Computed values

vdW-DF-cx predicts that ZnCd2S2Se [No. 44] has an average volume per atom of 24.7 A^3/atom.
GFN1-xTB (tight binding) gives Al4NAs3 [No. 38] (remark: doubtful: it relaxed to a cell whose proportions differ from the given one's by over 8%) an average volume per atom of 18.3 A^3/atom.
PBE+U predicts that Mn3VGeO7 [P63] has an average volume per atom of 12.3 A^3/atom.
PET-OMAD-S (machine-learned potential) predicts that TaNb5P6 [Imm2] has an average volume per atom of 15.6 A^3/atom.
PBE+D3 gives In5P4As [No. 160] (ε_biax = -3% in the (0001) plane) an average volume per atom of 25.6 A^3/atom.
PBEsol gives NdAuPb [P63mc] an average volume per atom of 25.4 A^3/atom.
PBE predicts that Zr2PbBaO6 [No. 121] has an average volume per atom of 14.8 A^3/atom.
PBE predicts that ZrHfN2 [No. 123] (under 9 GPa) has an average volume per atom of 11.4 A^3/atom.
LDA predicts that PtZrSi [No. 216] has an average volume per atom of 18.4 A^3/atom. In experiments on PtZrSi (Pnma), the volume is 16.17 Å³/atom (295 K, diffraction).
optB88-vdW predicts that CdAsTe3 [No. 12] has an average volume per atom of 33.8 A^3/atom.
PET-OMat-S (machine-learned potential) gives CuPt [No. 221] an average volume per atom of 13.7 A^3/atom.
r²SCAN predicts that TiGeSi2O8 [P3m1] (at 5 GPa) has an average volume per atom of 18.8 A^3/atom.
rev-vdW-DF2 gives Mo4SeTe7 [No. 156] an average volume per atom of 24.7 A^3/atom.
r²SCAN gives Sn7Pt3 [No. 229] an average volume per atom of 22.8 A^3/atom.
SevenNet-l3i5 (machine-learned potential) predicts that Bi2Mn2Ba [No. 139] (ε_biax = +3.6% in the (100) plane) has an average volume per atom of 30.3 A^3/atom.
PBEsol predicts that SiGe [No. 45] has an average volume per atom of 19.3 A^3/atom.
PW91 gives Al2NiRu [No. 47] (P4/mmm-ordered, unlike-pair fraction 33%) an average volume per atom of 13.0 A^3/atom.
PET-OMat-S (machine-learned potential) gives Tl3AsSe3 [No. 160] an average volume per atom of 31.4 A^3/atom. When it is measured, the volume is 28.50 Å³/atom (diffraction).
optB86b-vdW predicts that GeO [No. 129] has an average volume per atom of 14.2 A^3/atom.
PBEsol gives Al5Ni2CoRu [No. 25] (under 8 GPa) an average volume per atom of 14.0 A^3/atom.
r²SCAN gives NiAs-type SnPt an average volume per atom of 20.3 A^3/atom. In experiments on it, the volume is 19.91 Å³/atom (diffraction).
LDA predicts that 1T-TiSe2 [P-3m1] has an average volume per atom of 19.7 A^3/atom. Measurements on it find a volume of 21.60 Å³/atom (diffraction).
LDA gives CaK2C2O6 [No. 166] (ε_biax = +3% in the (0001) plane) an average volume per atom of 13.0 A^3/atom. In experiments on unstrained CaK2C2O6 (R-3m), the volume is 13.76 Å³/atom (diffraction).
PET-OMat-S (machine-learned potential) gives B27 TiSi an average volume per atom of 14.9 A^3/atom.